DFT results

cubic double perovskite Cs2NaBiF6 by HSE06 => ε<sub>∞</sub> 2.30, lowest optical phonon frequency at Γ 49 cm^-1, max. Gamma-point phonon frequency (incl. LO/TO splitting) 448 cm^-1
NaSbTe<sub>2</sub> [P6<sub>3</sub>/mmc] by r²SCAN => ε<sub>∞</sub> 13.58, lowest optical phonon frequency at Γ 18 cm^-1, max. Gamma-point phonon frequency (incl. LO/TO splitting) 173 cm^-1
RbF<sub>3</sub> [R-3m] by r²SCAN => ε<sub>∞</sub> 2.59
La<sub>2</sub>MgZrO<sub>6</sub> [P2<sub>1</sub>/m] by r²SCAN => ε<sub>∞</sub> 4.38, lowest optical phonon frequency at Γ 90 cm^-1, max. Gamma-point phonon frequency (incl. LO/TO splitting) 723 cm^-1, mean polar phonon frequency 173 cm^-1
Cd<sub>3</sub>I<sub>5</sub>Br [Pmmn] by r²SCAN => ε<sub>∞</sub> 4.88
zircon-type YAsO<sub>4</sub> by r²SCAN => ε<sub>∞</sub> 3.34, lowest optical phonon frequency at Γ 92 cm^-1, max. Gamma-point phonon frequency (incl. LO/TO splitting) 936 cm^-1
GeI2 [P63mc] by r²SCAN => ε<sub>∞</sub> 7.26
YPaPoO<sub>6</sub> [Cmcm] by r²SCAN => ε<sub>∞</sub> 5.79, lowest optical phonon frequency at Γ 53 cm^-1, max. Gamma-point phonon frequency (incl. LO/TO splitting) 650 cm^-1
NbO<sub>2</sub>(ClO<sub>2</sub>) [C2] by r²SCAN => ε<sub>∞</sub> 4.56
Sb<sub>2</sub>SiO<sub>5</sub> [C2/c] by r²SCAN => ε<sub>∞</sub> 4.21
CsScF4 [P4/mmm] by r²SCAN => ε<sub>∞</sub> 2.23, minimum optical vibrational frequency 47 cm^-1, max. Gamma-point phonon frequency (incl. LO/TO splitting) 617 cm^-1, highest principal index of refraction 1.50, largest principal Born effective charge of Sc 3.81 e
CsAgBr<sub>2</sub> [Cmcm] by r²SCAN => ε<sub>∞</sub> 3.39, minimum optical vibrational frequency 26 cm^-1, max. Gamma-point phonon frequency (incl. LO/TO splitting) 152 cm^-1, in-phase vibration frequency of Ag and its periodic replicas 74 cm^-1
cinnabar (HgS) [P3<sub>1</sub>21] by r²SCAN => ε<sub>∞</sub> 7.65; vs lab value: electronic permittivity = 6.9 (in the basal plane, optical measurement below the gap)
scheelite-type AgReO<sub>4</sub> by r²SCAN => ε<sub>∞</sub> 4.28, minimum optical vibrational frequency 65 cm^-1, max. Gamma-point phonon frequency (incl. LO/TO splitting) 958 cm^-1, in-phase vibration frequency of Ag and its periodic replicas 78 cm^-1
NbOI<sub>2</sub>Cl [C2] by r²SCAN => ε<sub>∞</sub> 5.73
NaTaO<sub>3</sub> [R3c] by r²SCAN => ε<sub>∞</sub> 4.61, lowest optical phonon frequency at Γ 77 cm^-1, max. Gamma-point phonon frequency (incl. LO/TO splitting) 953 cm^-1, mean polar phonon frequency 107 cm^-1
LiBO2 [C2] by r²SCAN => ε<sub>∞</sub> 2.73, lowest optical phonon frequency at Γ 149 cm^-1, max. Gamma-point phonon frequency (incl. LO/TO splitting) 1516 cm^-1, total width of the hyperbolic bands 846 cm^-1, lowest polar transverse optical phonon frequency ω<sub>TO</sub> 149 cm^-1
Tl2Bi2SnO6 [P-3] by r²SCAN => ε<sub>∞</sub> 5.18
BaO [P6<sub>3</sub>/mmc] by r²SCAN => ε<sub>∞</sub> 4.05, lowest optical phonon frequency at Γ 43 cm^-1, max. Gamma-point phonon frequency (incl. LO/TO splitting) 421 cm^-1, mean polar phonon frequency 126 cm^-1; vs lab value: BaO (Fm-3m): electronic permittivity = 3.83
CaSn(BO3)2 [R-3] by r²SCAN => ε<sub>∞</sub> 3.09, lowest optical phonon frequency at Γ 170 cm^-1, max. Gamma-point phonon frequency (incl. LO/TO splitting) 1397 cm^-1
Na<sub>3</sub>AsS<sub>4</sub> [P-42<sub>1</sub>c] by r²SCAN => ε<sub>∞</sub> 4.15, lowest optical phonon frequency at Γ 30 cm^-1, max. Gamma-point phonon frequency (incl. LO/TO splitting) 428 cm^-1, mean polar phonon frequency 96 cm^-1
Pb2Cu2Te3 [Pnma] by r²SCAN => ε<sub>∞</sub> 17.73
LiReO<sub>4</sub> [I4<sub>1</sub>/a] by r²SCAN => ε<sub>∞</sub> 3.14, minimum optical vibrational frequency 67 cm^-1, max. Gamma-point phonon frequency (incl. LO/TO splitting) 987 cm^-1, in-phase vibration frequency of Li and its periodic replicas 190 cm^-1
Pb<sub>2</sub>ZnF<sub>6</sub> [I4/mmm] by r²SCAN => ε<sub>∞</sub> 3.30, lowest optical phonon frequency at Γ -60 cm^-1, max. Gamma-point phonon frequency (incl. LO/TO splitting) 518 cm^-1
KNa<sub>2</sub>Nb<sub>3</sub>O<sub>9</sub> [P3c1] by r²SCAN => ε<sub>∞</sub> 4.90
NaPb2Br5 [I4/mcm] by r²SCAN => ε<sub>∞</sub> 4.80
Hg(IO<sub>3</sub>)<sub>2</sub> [P2<sub>1</sub>/c] by r²SCAN => ε<sub>∞</sub> 4.59
β-ScO(OH) by r²SCAN => ε<sub>∞</sub> 3.82, lowest optical phonon frequency at Γ 164 cm^-1, max. Gamma-point phonon frequency (incl. LO/TO splitting) 3214 cm^-1, mean polar phonon frequency 323 cm^-1
Li<sub>3</sub>Ca<sub>2</sub>MgAs<sub>3</sub> [R3m] by r²SCAN => ε<sub>∞</sub> 7.63
Na4Si5O12 [Ima2] by r²SCAN => ε<sub>∞</sub> 2.28
Bi<sub>2</sub>HgSe<sub>2</sub>Br<sub>4</sub> [P2<sub>1</sub>/c] by PBEsol => ε<sub>∞</sub> 7.51, lowest optical phonon frequency at Γ -16 cm^-1, max. Gamma-point phonon frequency (incl. LO/TO splitting) 241 cm^-1
NaGeNbO<sub>5</sub> [P2<sub>1</sub>/c] by r²SCAN => ε<sub>∞</sub> 3.82